When AlB3N2P2 (P3m1) (at 1 GPa) is calculated with r²SCAN+rVV10, the density of states within about 0.2 eV of the Fermi energy is 0.152 states/eV per atom.

When 4H-ZnS (P63mc) (started as P63mc) is calculated with PBE, the a-axis lattice constant is 3.847 Å, the unit cell dimension c is 12.59 Å, the D_calc is 4.011 g/cm^3, the mean NN distance is 2.357 Å and the min. NN distance for Zn is 2.356 Å. Experimentally, ZnS (P63mc) has a = 3.82, c = 12.48 Å (4H). Experimentally, ZnS (phase not stated) has a density of 4.04 g/cm³.

When GaCuCaP2 (I-4m2, tetragonal) is calculated with PET-OMat-S (machine-learned potential), the formation energy is -0.5 eV atom⁻¹.

When CdPSe3 (R-3, rhombohedral) (-2% (0001) biaxial strain) is calculated with HSE06@PBE, the theoretical bandgap energy is 2.3 eV. Experimentally, unstrained CdPSe3 (rhombohedral, R-3) has a band gap of 2.28 eV.

When CsCaH3 (Pm-3m) (-1% biaxial strain in the (111) plane) is calculated with r²SCAN+D4, the static dielectric constant is 8.

When AlY3O6 (R3, rhombohedral) (+1.6% (0001) biaxial strain) is calculated with PBEsol, the strain energy is 6.470 meV per atom and the average in-plane stress (tensile positive) is 5.317 GPa.

When ReMoS3Se (P3m1, trigonal) (-3% (0001) biaxial strain) is calculated with PBE+D3(BJ), the mean atomic volume is 17 A^3/atom.

We ran SCAN on MgCl2 (P4_2/mnm, tetragonal) (-1% (001) biaxial strain) and found that its electron effective mass is 0.38 m0.

When MgGeO3 (R32, rhombohedral) (under an applied pressure of 2 GPa) is calculated with HSE06@PBE, the theoretical Eg^dir is 4.591 eV. In the lab, MgGeO3 (Pbca) at ambient pressure shows an optical gap of 5.68 eV (polycrystal, 295 K, diffuse reflectance).

We ran PET-OMat-S (machine-learned potential) on CsNaSn2Cl6 (P4/mmm) and found that its mean atomic volume is 35 A^3/atom.

When Ta2AsP (Imm2) (+0.8% biaxial strain in the (100) plane) is calculated with PBEsol, the mean atomic volume is 16 A^3/atom.

When a sheet of ZrNI is calculated with PW91, the ionization potential (IP) is 5.1 eV.